Simulation summary

rVV10 run on H4FeMnO4 (P2/m) (remark: not the ground state) finished: largest spin moment on one atom = 4.181 μB
PBE+D4 run on Zn2STe (#160), neutral sulfur vacancy defect, 28-site supercell, all Δμ = 0 relative to the elemental phases (remark: doubtful: it includes the strain energy of another functional's geometry) finished: formation energy = 3.5 eV
GGA-PBE run on TaRb3O8 (#121), fluorine substitutional on oxygen (site 1 of 2), 1 out of 16 finished: net spin moment of the cell = 1 μB, largest spin moment on one atom = 0.195 μB
GGA-PBE run on ZnBe3STeSe2 (010) surface (#8), 11.4-Å-thick slab finished: surface energy = 0.6 J/m²
HSE06@PBE run on LiAsSe2 (#12), phosphorus substitutional on arsenic, 1 out of 8 finished: calculated widest gap near the Fermi level = 0.790 eV, calculated gap between filled and empty levels = 0.790 eV [experimental value: undoped LiAsSe2 (Cc): band gap 1.06 eV (powder)]
r2SCAN+D3(BJ)-ATM run on Al6ThLu (11-20) surface (#187), 9.4-Å-thick slab finished: surface energy = 1.6 J/m²
PET-OMat-S (machine-learned potential) run on magnesium silicide (Mg2Si) (#225), neutral silicon vacancy defect, magnesium-rich, 24 atoms/cell finished: formation energy = 1.3 eV
GGA-PBE run on NbSiC2 (#156), phosphorus substitutional on carbon (site 5 of 6), 1 out of 18 finished: density of states within about 0.4 eV of the Fermi level = 0.196 states/eV per atom
r2SCAN meta-GGA run on TiLiO2 (#141), neutral lithium-on-titanium antisite defect, 32-site supercell, all Δμ = 0 relative to the elemental phases (remark: doubtful: it includes the strain energy of another functional's geometry) finished: formation energy = 0.1 eV
GGA-PBEsol run on vacancy-ordered double perovskite rubidium hexachloropalladate (111) surface (#225), 22.7-Å-thick slab finished: electron affinity = 5.4 eV
PBE+D3(BJ) run on Al3Tl3Se5Te (#8), titanium substitutional on aluminum (site 3 of 3), 1 out of 9 finished: net spin moment of the cell = 1 μB, largest spin moment on one atom = 0.746 μB
r2SCAN meta-GGA run on gallium antimonide (GaSb) (#119) finished: density of states within about 0.2 eV of the Fermi level = 0.354 states/eV per atom, mean Fermi velocity = 12.83 10⁵ m/s
GGA-PBE run on AlBN2 (#156) finished: lattice constant a = 2.870 Å, lattice constant c = 4.682 Å, density = 3.271 g/cm³, mean distance to the nearest neighbour = 1.649 Å, mean distance from N to its nearest neighbour = 1.632 Å
DFT-LDA run on antifluorite potassium sulfide (111) surface, 8.5-Å-thick slab finished: calculated band gap = 2.0 eV
HSEsol run on γ-copper(I) chloride finished: calculated widest gap near the Fermi level = 2.215 eV, calculated gap between filled and empty levels = 2.215 eV [experimental value: band gap 3.43 eV (zincblende, 4.2 K, direct)]
PET-OMat-S (machine-learned potential) run on scandium phosphate (ScPO4) (#82), zinc substitutional on scandium, 1 out of 4 finished: substitution energy = 7.2 eV
GGA-PBE run on Ba3CaTi4O12 (Im-3m) finished: mean electron effective mass = 0.59 electron masses
HSE06@PBE run on In5AlP5As (P3m1) finished: calculated widest gap near the Fermi level = 1.215 eV, calculated gap between filled and empty levels = 1.215 eV
GGA-PBEsol run on Sn2GeSi5 (#8), phosphorus substitutional on silicon (site 8 of 10), 1 out of 30 (remark: doubtful) finished: substitution energy = 0.3 eV
DFT-LDA run on AgNaCl2 (110) surface (#123), 8.3-Å-thick slab finished: electron affinity = 4.2 eV
GGA-PBEsol run on Zr4CAs4 (100) surface (#139), 4.6-Å-thick slab finished: ionization potential = 4.4 eV
vdW-DF-C09 run on 1T-TiTe2 (P-3m1), sheet, 2 layers finished: work function = 5.0 eV [experimental value: TiTe2 (1T-CdI2 type, P-3m1): work function 5.5 eV ((001) face, very-low-energy electron diffraction)]
GGA-PBE run on wurtzite CdSe (P63mc), I substituting for Se, 5.56% I finished: lattice constant a = 4.421 Å, lattice constant c = 7.242 Å, mean distance from the doped site to its 4 nearest neighbours = 3.068 Å, change in volume per atom = 2.688 %
r2SCAN meta-GGA run on HfTi2CN2 (010) surface (#71), 8.8-Å-thick slab finished: density of states within about 0.2 eV of the Fermi level = 0.306 states/eV per atom
rSCAN run on Al11GeH36 (#12) finished: calculated widest gap near the Fermi level = 2.027 eV, calculated gap between filled and empty levels = 0.000 eV
optB88-vdW run on W3NbSe3STe4 (#6) finished: energy of mixing from NbW3Se4Te4 and NbW3S4Te4 in the Pm structure = 5.140 meV/atom
GGA-PBE run on Ti2LaKO6 (#121) (remark: doubtful) finished: mean electron effective mass = 1.07 electron masses
GGA-PBE run on Pt2GeSi (010) surface (#11), 5.5-Å-thick slab (remark: doubtful: it includes the strain energy of another functional's geometry) finished: surface energy = 1.3 J/m²
GGA-PBE run on Pb4SnSe5 (R-3m), Bi substituting for Se (site 2 of 3), 20% Bi finished: lattice constant a = 4.333 Å, lattice constant c = 56.53 Å, mean distance from the doped site to its 6 nearest neighbours = 3.338 Å, change in volume per atom = 3.494 %
PET-OMat-S (machine-learned potential) run on L10 iron platinum (110) surface (#123), 7.6-Å-thick slab finished: surface energy = 2.2 J/m²
GGA-PBEsol run on NbTiC2 (11-20) surface (#166), 6.2-Å-thick slab finished: density of states within about 0.2 eV of the Fermi level = 0.556 states/eV per atom
HSE06@PBE run on GeSiN2O (100) surface (#4), 19.2-Å-thick slab finished: calculated band gap = 4.5 eV